When RbCdInI<sub>6</sub> (space group P312) is calculated with r²SCAN+D3(BJ)-ATM, the theoretical band-gap energy is 2.15 eV. When ZrNiP (space group P63/mmc) is calculated with DFT-r2SCAN, the average DOS within approximately ±0.2 eV of the Fermi level is 0.514 states/eV per atom, the directionally averaged bare plasma frequency is 4.178 eV, the free-carrier plasma energy in the ab plane is 3.926 eV, the ħω_p,c is 4.642 eV, the ⟨ρλ⟩ (orientational average) is 13.06 10⁻¹⁶ Ω m² and the ρλ perpendicular to the c-axis is 14.10 10⁻¹⁶ Ω m². We ran BEEF-vdW on molybdenum mononitride (space group P6<sub>3</sub>/mmc) (-0.75% uniaxial strain along [0001]) and found that its average DOS within approximately ±0.2 eV of the Fermi level is 0.401 states/eV per atom, its energy difference ΔE with respect to the unstrained lattice is 1.250 meV per atom and its stress along the uniaxial loading direction (positive for tension) is -4.956 GPa. We ran DFT-PBEsol on potassium metagallate (space group Pna2<sub>1</sub>) and found that its lowest optical phonon frequency at Γ (imaginary shown as negative) is 63.23 1/cm, its average high-frequency dielectric constant is 3.170 and its long-wavelength index of refraction (isotropic average) is 1.780. When ScInAl2N4 (space group P-4m2) (at 15 GPa) is calculated with DFT-r2SCAN, the lowest optical phonon frequency at Γ (imaginary shown as negative) is 108.3 1/cm, the average κ<sub>L</sub> at 300 K is 67.27 W m⁻¹ K⁻¹, the 300 K lattice thermal conductivity (LTC) transverse to the c axis is 90.17 W m⁻¹ K⁻¹, the κ<sub>L</sub>,c(300 K) is 21.49 W m⁻¹ K⁻¹ and the mean phonon thermal conductivity κ<sub>ph</sub> at 300 K, excluding phonon-isotope scattering is 67.53 W m⁻¹ K⁻¹. When Ta<sub>2</sub>Mo<sub>5</sub> (space group I4/mmm) is calculated with DFT-PBEsol, the volume per atom is 15.9 Å³ per atom. When TaGe2 (space group I4/mmm) is calculated with MACE-MPA-0 (machine-learned potential), the formation energy is -0.18 eV atom⁻¹. When aluminium antimonide (-1% biaxial strain in the (111) plane) is calculated with PBEsol+SOC, the volume per atom is 28.9 Å³ per atom. In the lab, unstrained AlSb (F-43m) shows a volume of 28.86 Å³/atom (diffraction). When Ga<sub>4</sub>Se<sub>3</sub>S<sub>5</sub> (space group P1) is calculated with PET-OMAD-S (machine-learned potential), the G<sub>VRH</sub> is 17.76 GPa, the isotropic Young's modulus in the Voigt–Reuss–Hill (VRH) scheme is 43.42 GPa, the highest zone-center phonon frequency of the computed cell is 380.9 1/cm, the ΔE<sub>mix</sub> vs. P1 GaSe<sub>2</sub> and P1 GaS<sub>2</sub> is 1.144 meV per atom, the Hill-averaged Poisson ratio is 0.222 and the aggregate compressional wave velocity V<sub>P</sub> is 3.454 km s⁻¹. When TeSbBr (space group P3m1) is calculated with PET-OMat-S+D3(BJ) (machine-learned potential), the volume per atom is 32.4 Å³ per atom. When Ga2InAs3 (space group P3m1) is calculated with PET-OMat-S (machine-learned potential), the average κ<sub>L</sub> at 300 K is 14.38 W m⁻¹ K⁻¹, the 300 K lattice thermal conductivity (LTC) transverse to the c axis is 15.31 W m⁻¹ K⁻¹, the κ<sub>L</sub>,c(300 K) is 12.53 W m⁻¹ K⁻¹ and the mean phonon thermal conductivity κ<sub>ph</sub> at 300 K, excluding phonon-isotope scattering is 14.50 W m⁻¹ K⁻¹. We ran DFT-r2SCAN on OsPt<sub>4</sub> (space group I4/m) and found that its mass density is 21.54 g/cc, its average distance from each atom to its closest neighbor is 2.731 Å, its cell length a is 6.189 Å, its c lattice constant is 3.907 Å and its mean bond length between the Os site and its 12 nearest neighbours is 2.756 Å.